Calculated properties

compound  symmetry  case  experimental value  theory  result
SrCa3MgIn3  R3m  -  -  r2SCAN+SOC  density of electronic states g(E) within roughly 0.4 eV on either side of the Fermi level 0.498 states/eV per atom
Ti2TlC  P6_3/mmc  silicon incorporated on the carbon sublattice, sublattice concentration 1/8  -  PBEsol  density of electronic states g(E) within roughly 0.4 eV on either side of the Fermi level 0.423 states/eV per atom
Ir3CuAl3  Cm  -  -  r2SCAN  density of electronic states g(E) within roughly 0.4 eV on either side of the Fermi level 0.548 states/eV per atom
YCo4Al  P-6m2  -  YCo4Al (alloy, P6/mmm): ordered moment 1.5 μB (for Co, 2 K, powder neutron diffraction)  PBEsol  density of electronic states g(E) within roughly 0.4 eV on either side of the Fermi level 1.108 states/eV per atom; degree of spin polarisation around E_F -51.19 %; largest atomic spin magnetic moment 1.371 μB
TaMn2Ga  Fm-3m  -  -  LDA  density of electronic states g(E) within roughly 0.4 eV on either side of the Fermi level 0.915 states/eV per atom; degree of spin polarisation around E_F -64.63 %; largest atomic spin magnetic moment 1.131 μB
CaAgGa4  C2/m  -  -  r2SCAN  density of electronic states g(E) within roughly 0.4 eV on either side of the Fermi level 0.324 states/eV per atom
CaCoPdGe2  I-4m2  neutral Pd-on-Co antisite, 25-atom cell  -  r2SCAN  density of electronic states g(E) within roughly 0.4 eV on either side of the Fermi level 0.454 states/eV per atom; degree of spin polarisation around E_F 0.90 %; net spin magnetisation per cell 5.414 μB; largest atomic spin magnetic moment 1.364 μB
HfZr4CN4  I4mm  Ti substituting for Zr (site 3 of 4), 1 in 20  -  HSE06  density of electronic states g(E) within roughly 0.4 eV on either side of the Fermi level 0.238 states/eV per atom